Calculated properties

formula & space group & system & functional & remark & result & observed \\
\hline
InGaPAs & P3m1, #156 & (11-20)-oriented surface, 8.3 Å slab & HSE06@PBE & - & electron affinity 3.66 eV & - \\
orthorhombic perovskite BaTiO₃ & - & chlorine-for-oxygen substitution (ClO) (next to 2 Ti), with 8.33% chlorine & PBE0 & - & calculated widest gap near the Fermi level 3.071 eV; calculated gap between filled and empty levels 0.000 eV & BaTiO3 (P4mm): band gap = 3.3 eV (n-type) \\
Sc₂Ge₂S₅ & P-3m1, #164 & 2D slab, layer count 1 & rev-vdW-DF2 & - & ionization energy 6.29 eV & - \\
InAlP₂ & P-4m2, #115 & neutral phosphorus vacancy (VP) (next to 4 Al), 32-atom host supercell & HSE06 & doubtful & calculated widest gap near the Fermi level 0.874 eV; net spin moment of the cell 1 μB & Al0.5In0.5P (alloy, F-43m): smallest direct gap = 2.69 eV (film, 5 K) \\
O3-NaCoO₂ & - & (11-20)-oriented surface, 8.7 Å slab & PBE+U & doubtful: it includes the strain energy of another functional's geometry & surface energy 1.79 J/m2 & - \\
LiCl & Immm, #71 & with +1.6% equibiaxial strain applied parallel to (110) & PBEsol & - & calculated widest gap near the Fermi level 6.149 eV; calculated gap between filled and empty levels 6.149 eV & unstrained LiCl (NaCl structure, Fm-3m): band gap = 9.4 eV \\
cristobalite-like BPO₄ & - & neutral boron vacancy (VB), 30-atom simulation cell, with respect to the elemental phases & SevenNet-l3i5 (machine-learned potential) & - & defect formation energy 11.14 eV & - \\
ZrSnS₄ & P2/m, #10 & 2D slab, thickness of 3 layers & r2SCAN+D3(BJ) & - & electron affinity 6.37 eV & - \\
chalcopyrite CdGeP2 & I-42d & - & PBEsol & - & lattice constant a 5.713 Å; lattice constant c 10.87 Å; density 4.626 g/cm³; mean distance to the nearest neighbour 2.390 Å; mean distance from Cd to its 4 nearest neighbours 2.533 Å & a = 5.741, c = 10.775 Å, density = 4.48 g/cm³ (chalcopyrite) \\
rock-salt ScN & Fm-3m & (001) surface, 6.8 Å film & PBE & - & ionization energy 3.50 eV & - \\
Rb₃B₂Ta₃O₁₂ & P-62m, #189 & - & SevenNet-l3i5+D3(BJ) (machine-learned potential) & - & energy of formation -2.66 eV/atom & - \\
Pb₂ZrTiO₆ & P4mm, #99 & - & r²SCAN & - & volume 13.7 Å³/atom & - \\
ε-GaSe & - & 2D slab, thickness of 2 layers & PBE+D3(BJ) & - & mean distance to the nearest neighbour 2.468 Å; height between the outermost atoms 12.79 Å; mean spacing of the layers 7.961 Å & - \\
WIrO₄ & Cmmm, #65 & (100)-oriented surface, 6.5 Å slab & PBE & doubtful: it includes the strain energy of another functional's geometry & surface energy 1.43 J/m2 & - \\
HfTiN & Cmmm, #65 & (010)-oriented surface, 7.5 Å slab & PBE & - & density of states within about 0.2 eV of the Fermi level 0.958 states/eV per atom & - \\
NiCr₂Te₄ & C2/m, #12 & (001)-oriented surface, 11.9 Å slab & WC & - & density of states at the Fermi level 0.852 states/eV per atom; spin polarisation near the Fermi level 16.48 %; largest spin moment on one atom 3.655 μB & - \\
Ga₃Al₂As₅ & Cm, #8 & mercury-for-gallium substitution (HgGa) (site 2 of 2), 1/9 substitution & MACE-MPA-0 (machine-learned potential) & - & substitution energy 1.36 eV & - \\
hexagonal Li₃Sb & P6₃/mmc, #194 & neutral oxygen at an interstitial site (Oᵢ), 24-atom host supercell & HSE06@PBE & - & calculated widest gap near the Fermi level 0.938 eV; calculated gap between filled and empty levels 0.938 eV & Li3Sb (hexagonal, P63/mmc): band gap = 1.0 eV (n-type photocathode) \\
ZrTe₅ & - & 2D slab & HSE06@PBE & doubtful: the k-points may have missed a band edge, or a crossing of bands & electron affinity 4.24 eV & - \\
SnGeSe₄ & P2/m, #10 & 2D slab, thickness of 4 layers & PBE+D3(BJ) & - & ionization energy 5.68 eV & - \\
reidite (ZrSiO₄) & I4₁/a, #88 & neutral zirconium vacancy (VZr), 24-atom host supercell & PBEsol & - & calculated widest gap near the Fermi level 3.610 eV; calculated gap between filled and empty levels 0.000 eV & undoped ZrSiO4 (I41/amd): band gap = 7.1 eV (estimate from synchrotron-excited luminescence spectra) \\
Pt₂SSe₃ & Pm, #6 & 2D slab, thickness of 2 layers & r²SCAN & doubtful & ionization energy 5.08 eV & - \\
In₅N₄As & Imm2, #44 & (100)-oriented surface, 5.5 Å slab & r²SCAN & - & ionization energy 5.12 eV & - \\
LaCu₂Ni₃ & P6/mmm, #191 & - & PBEsol & - & density 8.597 g/cm³; mean distance to the nearest neighbour 2.513 Å; lattice constant a 5.016 Å; lattice constant c 3.919 Å; mean distance from Ni to its 6 nearest neighbours 2.460 Å; mean distance from Cu to its 6 nearest neighbours 2.436 Å & - \\